Simulation summary

r2SCAN meta-GGA run on Mn2Ir6B (space group Fm-3m) finished: N(E_F) = 0.68 per eV per atom
r2SCAN+U run on Rb2LiVCl6 (space group C2/m, No. 12) finished: elastic tensor component C11 = 40.4 GPa, elastic tensor component C12 = 14.1 GPa, elastic tensor component C13 = 10.9 GPa, elastic tensor component C22 = 40.4 GPa, elastic tensor component C23 = 11.3 GPa, elastic tensor component C33 = 46.4 GPa
r2SCAN meta-GGA run on Cr4GeAsN2 (space group P-6m2, No. 187) finished: formation energy = -0.4 eV per atom
r2SCAN+U run on Ba5Cr3O13 (space group P21, No. 4) finished: nearest-neighbour bond length d(Cr–O) = 1.64 Å, nearest-neighbour bond length d(Ba–O) = 2.38 Å
HSE06 hybrid DFT run on Fe(SO4)F (space group P-1, No. 2) finished: magnitude of the largest Fe magnetic moment within atomic spheres = 4.08 Bohr magnetons [measured: Fe(SO4)F (C2/c): ordered moment 4.32 μB (for Fe, 2 K, neutron powder diffraction)]
r2SCAN meta-GGA run on LaPd6In (space group P4/mmm, No. 123) finished: product of resistivity and electron mean free path along the least favourable axis = 26.2 ×10⁻¹⁶ Ω m²
r2SCAN+rVV10 run on Cd3In2Cl8 (space group C2/m, No. 12) finished: pressure coefficient of the band gap dE_g/dP = -110 meV/GPa, calculated band-gap deformation potential dE_g/d ln V = 2.32 eV, calculated logarithmic volume derivative of the minimum direct bandgap = 2.48 eV, bulk modulus = 21.1 GPa
r2SCAN+rVV10 run on Tl2Ag2TiS4 (space group P42/mcm, No. 132) finished: energy above the ground-state hull = 0.0 meV atom⁻¹, cohesion energy = 3.86 eV per atom, theoretical density = 5.98 g/cm^3, E_form (SOC) = -0.684 eV per atom